Simulation summary

Task: estimate the r2SCANh result for hcp technetium.
Answer: bulk modulus K 335 GPa
When Tc (P63/mmc) is measured, the bulk modulus is 281 GPa (hcp, polycrystal, 298 K).

Task: estimate the r2SCAN0 result for 2H-tungsten diselenide (remark: the highest polar mode's).
Answer: ω_TO(Γ) 324 cm^-1

Task: estimate the PBE+D3 result for CdI2-type palladium ditelluride.
Answer: heat of formation -0.35 eV atom⁻¹
In the lab, it shows a formation enthalpy of -75.75 kJ/mol (298.15 K, solution calorimetry).

Q: What does r2SCAN0 give for CuH (P63mc)?
A: The elastic stiffness c33 is 161 GPa, the elastic stiffness c44 is 41.3 GPa and the elastic stiffness c66 is 38.7 GPa.

Q: What does vdW-DF3-opt2 give for iron pyroborate (P-1, no. 2)?
A: The volume is 9.6 A^3/atom.

Q: What does vdW-DF3-opt2 give for Fe2Ge3 (P-4c2, no. 116)?
A: The Fe spin magnetic moment m_s is 0.00 Bohr magnetons.

Task: estimate the HSE06+D3 result for Y-124 (Cmmm, no. 65).
Answer: calculated E_g 0.93 eV

Q: What does r2SCAN+D3 give for antifluorite Li2S (Fm-3m)?
A: The unit-cell edge length a is 5.631 Å.
In experiments on Li2S (Fm-3m), a = 5.71 Å (fluorite, X-ray diffraction).

Task: estimate the RPBE result for mcconnellite (cuprous chromite).
Answer: Cr spin magnetic moment m_s 2.40 Bohr magnetons
In the lab, CuCrO2 (R-3m) shows an ordered moment of 2.8 μB (for Cr, give or take 0.2, the largest moment of an elliptical helix, at 5 K, by neutron diffraction, on a single crystal).

Q: What does RPBE give for chromium(II) sulfide (C2/c, no. 15) (remark: in its own antiferromagnetic order)?
A: The net magnetization is 0.00 Bohr magnetons per atom.

Task: estimate the B3LYP result for lithium nitrate (R-3c, no. 167).
Answer: calculated E_g (direct) 5.81 eV

Task: estimate the DFT-r2SCAN result for Na2W2O7 (Cmce).
Answer: unit-cell edge length a 7.214 Å, length of lattice vector b 11.878 Å and c 14.734 Å
Measurements on it find a = 7.216, b = 11.899, c = 14.716 Å (diffraction, on the paper's own axes).